Simulation summary

PET-OMat-S (machine-learned potential) run on ZrAs2 (Pnma), (001) surface, 13.5 Å film finished: surface energy γ = 1.17 J/m²
DFT-PBEsol run on antiperovskite Ca3NBi finished: direction-averaged hole mass m_h (harmonic mean) = 0.113 m0, G_H = 50.73 GPa, isotropic Young's modulus in the Voigt–Reuss–Hill (VRH) scheme = 118.3 GPa, elastic modulus C11 = 125.5 GPa, elastic modulus C12 = 25.91 GPa, elastic modulus C44 = 51.35 GPa
DFT-PBEsol run on NiCu (P-6m2), (11-20) surface, 7.4 Å film finished: electronic density of states near the Fermi level (within about 0.2 eV) = 0.990 states/eV per atom
DFT-PBE run on CrB-type YGe (010) (No. 63), 5.4 Å film finished: surface energy γ = 0.99 J/m²
r²SCAN+D4 run on In4AsPO10 (No. 1), neutral O vacancy defect (site 6 of 10), 32-atom cell finished: calculated largest gap near E_F = 2.369 eV, calculated energy gap between occupied and unoccupied states = 2.369 eV
RPBE run on WMo6 (001) (No. 12), 5.2 Å film finished: calculated band gap = 0.00 eV
DFT-PBEsol run on WTe2, atomically thin sheet finished: maximum phonon frequency at Γ (simulation cell) = 247.5 cm^-1
DFT-PBEsol run on CaAu2Cd, (110) film, about 7 Å thick, with In for the outermost Ca finished: work function Φ = 4.48 eV
MACE-MPA-0+D3(BJ) (machine-learned potential) run on ordered In0.5GaAl0.5O3 (No. 146), neutral antisite Al on the In sublattice, 40-atom cell, from the pure elements finished: formation energy = -3.33 eV
DFT-r2SCAN run on ordered Sn0.5Ge2Si0.5N4 (No. 12), substitutional C impurity at the N site (next to 3 Ge and 1 Si), 6.25% C (remark: doubtful) finished: net spin magnetic moment per cell = 0.942 μ_B
DFT-PBE run on InAl4GaN6 (No. 8) (remark: doubtful) finished: direction-averaged hole mass m_h (harmonic mean) = 1.329 m0
DFT-r2SCAN run on NiP2, (001) film, about 14 Å thick finished: valence band maximum below the vacuum level = 5.03 eV
GFN1-xTB (tight binding) run on Ti3MoW2Se12 (P-62m) finished: cell volume per atom = 19.1 Å³ per atom
vdW-DF-cx run on rhombohedral BaTiO3, substitutional Cs impurity at the Ba site, under -1.6% of biaxial strain in the (0001) plane, 1 in 7 (remark: doubtful: it includes the strain energy of another functional's geometry) finished: energy of substitution = 5.50 eV
DFT-PBE run on TiNbSi4 (110) (No. 22), 8.3 Å film finished: work function Φ = 3.97 eV
DFT-PBE run on fluorite-type CoSi2 (Fm-3m), (111) surface, 12.4 Å film finished: work function Φ = 5.00 eV [experiment: CoSi2 (Fm-3m): work function 4.77 eV (photoemission in ultrahigh vacuum)]